DFT results

Task: estimate the r2SCAN result for TiCuAl$_2$ (No. 123).
Answer: volume per atom 14 Å^3/atom

Task: estimate the r2SCAN result for Ta$_4$AuC$_2$As (No. 187).
Answer: volume per atom 14 Å^3/atom

Q: What does r2SCAN give for Hf$_3$Ti$_2$Al$_4$ (No. 12)?
A: The volume per atom is 18 Å^3/atom.

Task: estimate the r2SCAN result for Sc$_8$Se$_3$S$_4$ (No. 12).
Answer: volume per atom 20 Å^3/atom

Task: estimate the r2SCAN result for SrBiO$_3$ (No. 148).
Answer: volume per atom 17 Å^3/atom
In experiments on SrBiO3 (P21/c), the volume is 15.38 Å³/atom (diffraction).

Q: What does r2SCAN give for Remeika phase Ca$_3$Ir$_4$Sn$_{13}$?
A: The volume per atom is 23 Å^3/atom.

Task: estimate the r2SCAN result for VIr$_3$ (No. 194).
Answer: volume per atom 14 Å^3/atom
Experimentally, VIr3 (Pm-3m) has a volume of 13.85 Å³/atom (diffraction).

Q: What does r²SCAN+U give for CrZrSnO$_6$ (No. 102)?
A: The volume per atom is 11 Å^3/atom.

Q: What does r²SCAN+U give for LiTlNpF6 (P-31c)?
A: The volume per atom is 18 Å^3/atom.

Task: estimate the r²SCAN+U result for Ba$_4$Fe$_4$O$_{11}$ (No. 1).
Answer: volume per atom 14 Å^3/atom

Q: What does r2SCAN give for HgZr$_4$(PO$_4$)$_6$ (No. 148)?
A: The volume per atom is 15 Å^3/atom.

Task: estimate the r²SCAN+U result for MgMnCm2O6 (P21/c).
Answer: volume per atom 11 Å^3/atom

Q: What does r2SCAN give for SrCu2Zn2 (C2/c)?
A: The volume per atom is 20 Å^3/atom.

Task: estimate the r²SCAN+U+rVV10 result for BeFe$_2$Br$_8$ (No. 1).
Answer: volume per atom 30 Å^3/atom

Q: What does r²SCAN+U+rVV10 give for CsTlCoBr$_4$ (No. 11)?
A: The volume per atom is 34 Å^3/atom.

Q: What does r2SCAN give for Ir$_2$Sn$_3$ (No. 194)?
A: The volume per atom is 21 Å^3/atom.

Task: estimate the r²SCAN+rVV10 result for Rb$_2$PrTmS$_4$ (No. 10).
Answer: volume per atom 28 Å^3/atom

Q: What does r2SCAN give for Ta$_4$VRu$_3$ (No. 123)?
A: The volume per atom is 16 Å^3/atom.

Task: estimate the r²SCAN+rVV10 result for RbSnCl$_2$F (No. 11).
Answer: volume per atom 25 Å^3/atom

Q: What does r2SCAN give for Sr$_2$ZnInO$_5$ (No. 36)?
A: The volume per atom is 14 Å^3/atom.

Q: What does r²SCAN+rVV10 give for La$_5$InTe$_8$ (No. 82)?
A: The volume per atom is 33 Å^3/atom.

Task: estimate the r²SCAN+rVV10 result for BaIrSi (P4/nmm).
Answer: volume per atom 28 Å^3/atom

Task: estimate the r²SCAN+rVV10 result for Y6RuCl10 (P-1, No. 2).
Answer: volume per atom 27 Å^3/atom

Task: estimate the r2SCAN result for PrRh2B2C (I4/mmm, No. 139).
Answer: volume per atom 13 Å^3/atom

Task: estimate the r²SCAN+rVV10 result for C$_{12}$H$_{24}$Si$_3$ (No. 43).
Answer: volume per atom 10 Å^3/atom

Task: estimate the r2SCAN result for Sc$_6$Ge$_2$SiTe$_3$ (No. 12).
Answer: volume per atom 23 Å^3/atom

Q: What does r2SCAN give for Ti$_6$IrC$_4$ (No. 63)?
A: The volume per atom is 12 Å^3/atom.

Q: What does r2SCAN give for BaAg$_3$ (No. 62)?
A: The volume per atom is 25 Å^3/atom.

Q: What does r²SCAN+rVV10 give for defect stannite cadmium indium telluride?
A: The volume per atom is 35 Å^3/atom.
Experiment gives CdIn2Te4 (I-4) a volume of 34.10 Å³/atom (diffraction).

Task: estimate the r²SCAN+rVV10 result for C$_2$H$_{16}$B$_9$N (No. 4).
Answer: volume per atom 9 Å^3/atom
As measured, it has a volume of 8.97 Å³/atom (293 K, diffraction).

Task: estimate the r2SCAN result for La$_2$YCo$_2$B$_2$N$_3$ (No. 139).
Answer: volume per atom 13 Å^3/atom

Q: What does r2SCAN give for Sc$_4$GaSiC$_2$ (No. 187)?
A: The volume per atom is 17 Å^3/atom.